First-principles data

When CsCl-type CoSi [Pm-3m] is calculated with PET-OMat-S (machine-learned potential) (remark: doubtful: the cell is unstable against strain in DFT), the K<sub>0</sub> is 201 GPa. As measured, CoSi (P213) has a bulk modulus of 207 GPa.
We ran DFT (PBE) on galena (PbS) [Fm-3m] (+0.75% biaxial strain in the (001) plane) and found that its volumetric mass density is 7.265 g/cm³, its ⟨d<sub>NN</sub>⟩ is 2.994 Å, its smallest first-neighbour distance of sulfur is 2.994 Å, its maximum distance from S to its first-shell neighbors is 3.022 Å and its lattice strain Δd/d<sub>0</sub> of the (001) planes is -0.196 %. Experimentally, unstrained PbS (cubic, Fm-3m) has a density of 7500 kg/m³ (299 K).
When an ultrathin sheet of Cl1 Ge2 N1 is calculated with SCAN, the ionisation energy is 4.82 eV.
We ran DFT (PBEsol) on La3Tl [Pm-3m] (+1% biaxial strain in the (001) plane) and found that its cell volume per atom is 30.9 A^3/atom. When unstrained La3Tl (Pm-3m) is measured, the volume is 32.39 Å³/atom (diffraction).
We ran DFT-LDA on HfTe2 [P-3m1] (at 4 GPa) and found that its cell volume per atom is 25.5 A^3/atom.
When Cl12 K4 Sc1 Ta1 [R-3m, No. 166] is calculated with PW91, the calculated bandgap is 1.63 eV.
When Zn6SSe3Te2 [P3m1] is calculated with DFT (PBEsol), the electron effective mass m* is 0.10 m_e.
We ran MEAM (force field) on FePd [P63/mmc] (+3.6% shear strain between [1-100] and [0001]) and found that its E<sub>strained</sub> − E<sub>unstrained</sub> is 1.547 meV per atom and its shearing stress (τ) is 1.006 GPa.
When Hf1 O6 Pb2 Sn1 [Pmm2, No. 25] (+2.4% biaxial strain parallel to (001)) is calculated with HSE06@PBE, the calculated bandgap is 3.48 eV.
When monoclinic HfO2 [P21/c] is calculated with WC (remark: doubtful: it includes the strain energy of another functional's geometry), the E<sub>form</sub> is -3.64 eV/atom. In experiments on it, the formation enthalpy is -1113 kJ/mol (monoclinic, 298 K).
We ran PBE+U on Ag3 Ca2 O6 V1 [Fddd, No. 70] and found that its total magnetic moment per atom is 0.00 μB per atom.
When rock-salt PbTe [Fm-3m] is calculated with DFT (PBEsol), the E<sub>form</sub> is -0.37 eV/atom. Experimentally, it has a formation enthalpy of -70.6 kJ/mol (at 298 K).
When ordered In<sub>1.5</sub>Ga<sub>0.5</sub>O<sub>3</sub> [R3, No. 146] is calculated with MACE-MPA-0 (machine-learned potential), the E<sub>form</sub> is -1.77 eV/atom.
We ran DFT (PBE) on Sr2ZrNbO6 [C2/m] and found that its average distance from the Nb site to its 6 nearest neighbors is 2.032 Å.
We ran DFT (PBEsol) on La1 Pt1 Sn1 [F-43m, No. 216] (constrained to the ThPtSn lattice) and found that its electronic DOS in a window of about ±0.2 eV centered on the Fermi energy is 1.824 states/eV per atom and its average band velocity magnitude at E<sub>F</sub> is 1.792 10⁵ m/s.
When Ge2As2Te5 [P-3m1] (-3% biaxial strain in the (0001) plane) is calculated with rev-vdW-DF2, the cell parameter a is 4.029 Å, the cell length c is 17.22 Å, the volumetric mass density is 6.401 g/cm³, the ⟨d<sub>NN</sub>⟩ is 2.881 Å, the smallest first-neighbour distance of arsenic is 2.826 Å and the maximum distance from As to its first-shell neighbors is 3.006 Å. When unstrained Ge2As2Te5 (trigonal, P-3m1) is measured, a = 4.084, c = 17.01 Å and the density is 6.3 g/cm³ (X-ray density).